DFT results

According to HSE12, MgV2Cl6 [C2/m] (remark: not the ground state) has a theoretical band gap Eg of 4.83 eV.
At the r²SCAN level, tI32-BaGe₃ shows a density of electronic states g(E) within roughly 0.4 eV on either side of the Fermi level of 0.396 states/eV per atom.
According to SCAN, TiZr₂HfS₆O₂ [C2, No. 5] (remark: doubtful) has an electron effective mass m* of 4.52 m_0.
At the r²SCAN level, a neutral Ge-site vacancy (site 1 of 2) in GeSiC₃ [Cm, No. 8] (50-atom simulation cell, with respect to the elemental phases) shows a formation energy of -1.05 eV.
According to MACE-MPA-0 (machine-learned potential), a Fe-on-Bi substitution in BiSnTi₄N₂ [P6̄m2, No. 187] (1 of 4 replaced) has a ΔE_sub of -0.30 eV.
At the HSE level, Ba2Sn3S8 [C2/m] shows a theoretical largest gap near EF of 1.953 eV and a theoretical highest occupied to lowest unoccupied eigenvalue gap of 1.953 eV.
According to r²SCAN, Li substituting for Pd (site 2 of 3) in La2Pd4AgSi3 [P-4m2] (1 in 16) has a density of electronic states g(E) within roughly 0.4 eV on either side of the Fermi level of 0.530 states/eV per atom.
According to HSE, PtMoTi₃ [Cmcm, No. 63] has a density of electronic states g(E) within roughly 0.2 eV on either side of the Fermi level of 0.526 states/eV per atom.
According to r2SCAN+D3(BJ), a neutral W vacancy in WNbS4 [P-6m2] (24-atom cell, from the pure elements) has a formation energy of 6.41 eV.
At the GGA-PBEsol level, a N-on-C substitution (site 2 of 4) in W₅Nb₂C₇ [P6̄m2, No. 187] (x_N = 14.3%) shows a density of electronic states g(E) within roughly 0.4 eV on either side of the Fermi level of 0.270 states/eV per atom.
At the r2SCAN+SOC level, a (101̄0) slab of SnRhLa [P6̄2m, No. 189] (19.3 Å thin film) (remark: doubtful: it includes the strain energy of another functional's geometry) shows an E_surf of 1.10 J/m².
According to PBEsol+D3(BJ), a (010) slab of Mg₂GeSiO₆ [P2₁/c, No. 14] (5.0 Å thin film) has an ionisation energy of 5.91 eV.
At the GGA-PBEsol level, Al₃V₅ [I4̄m2, No. 119] (remark: without LO-TO splitting) shows a highest-frequency Γ mode without LO–TO splitting of 388 cm⁻¹.
At the SOGGA level, MnCu4In [P63mc] shows a density of electronic states g(E) within roughly 0.4 eV on either side of the Fermi level of 0.362 states/eV per atom, a DOS spin polarization near EF of -3.61 % and a largest local magnetic moment (spin contribution) of 3.861 μ_B. Experiment gives it an ordered moment of 4.5 μB (for Mn, at 22 K, by neutron diffraction).
According to GGA-PBEsol, Pd2Ni [Immm] has a net magnetization of 0.49 Bohr magnetons per atom.
At the GGA-PBEsol level, ordered YTe₀.₅Se₀.₅ [P4mm, No. 99] shows a cell volume per atom of 25.6 A^3/atom.
According to GGA-PBEsol, a film, in (001) orientation, of IrCaO₃ (thickness ~10 Å, S replacing the outermost O atoms) has an electron work function of 4.51 eV.
At the GGA-PBEsol level, C substituting for N in Sr2RhPtN [P4/mmm] (1 in 6) shows a density of electronic states g(E) within roughly 0.4 eV on either side of the Fermi level of 0.442 states/eV per atom.
According to GGA-PBEsol, Zn₂Co₅Fe [I4/mmm, No. 139] has a B0 of 195 GPa.
According to r2SCAN+SOC, a neutral Zn-site vacancy (next to 2 Ga and 1 Zn) in Ga₂Zn₄Ba₃ [C2/m, No. 12] (27-atom simulation cell, with respect to the elemental phases) (remark: doubtful: it includes the strain energy of another functional's geometry) has a formation energy of 0.76 eV.
At the mBEEF level, a Sb-on-Sn substitution in WSnAl₂O₈ [Cm, No. 8] (1 of 4 replaced) shows a net μ_spin per cell of 1.004 μ_B and a largest local magnetic moment (spin contribution) of 0.724 μ_B.
At the DD-RSH-CAM level, a Ge-on-S substitution (site 3 of 3) in HfS₃ [P2₁/m, No. 11] (1 of 24 replaced) shows a theoretical highest occupied to lowest unoccupied eigenvalue gap of 0.896 eV, a net μ_spin per cell of 2 μ_B and a largest local magnetic moment (spin contribution) of 0.584 μ_B.
At the PET-OMAD-S (machine-learned potential) level, the (010) surface of MoRuGe4 [P21/m] (3.5 Å film) shows an E_surf of 1.51 J/m².
At the N12 level, a neutral Bi vacancy (site 2 of 3) in Cs4TlBi3 [Pmm2] (32-atom cell, from the pure elements) (remark: doubtful: it includes the strain energy of another functional's geometry) shows a formation energy of 1.25 eV.
According to HISS, a Te-on-S substitution in a sheet of InGeS₃ (x_Te = 4.17%) has a theoretical largest gap near EF of 3.014 eV and a theoretical highest occupied to lowest unoccupied eigenvalue gap of 3.014 eV.
At the GGA-PBEsol level, Sn₂CdMgPb₂Se₆ [C2, No. 5] (remark: doubtful: it relaxed to a cell whose proportions differ from the given one's by over 8%) shows a formation energy of -0.58 eV atom⁻¹.
According to N12, a neutral Ni-on-S antisite in NiSO4 [Cmcm] (36-atom cell, from the pure elements) (remark: not the ground state; doubtful: it includes the strain energy of another functional's geometry) has a formation energy of 6.32 eV.
At the r2SCAN+rVV10 level, BiBa₄P [P4/mmm, No. 123] shows a density of electronic states g(E) within roughly 0.4 eV on either side of the Fermi level of 0.603 states/eV per atom.
According to r2SCAN+SOC, TlHg [Pm3̄m, No. 221] has a theoretical band gap Eg of 0.00 eV.
According to GAM, the (110) surface of SrScCuTe3 [Cmcm] (12.1 Å film) (remark: doubtful: it includes the strain energy of another functional's geometry) has an E_surf of 0.29 J/m².
According to r²SCAN, the (001) surface of PdSbF6 [Fm-3m] (4.2 Å film) (remark: doubtful) has a density of electronic states g(E) within roughly 0.2 eV on either side of the Fermi level of 0.557 states/eV per atom.
According to optB88-vdW, a (110) slab of ZnRu₂W [P4/mmm, No. 123] (6.5 Å thin film) has a density of electronic states g(E) within roughly 0.2 eV on either side of the Fermi level of 0.956 states/eV per atom.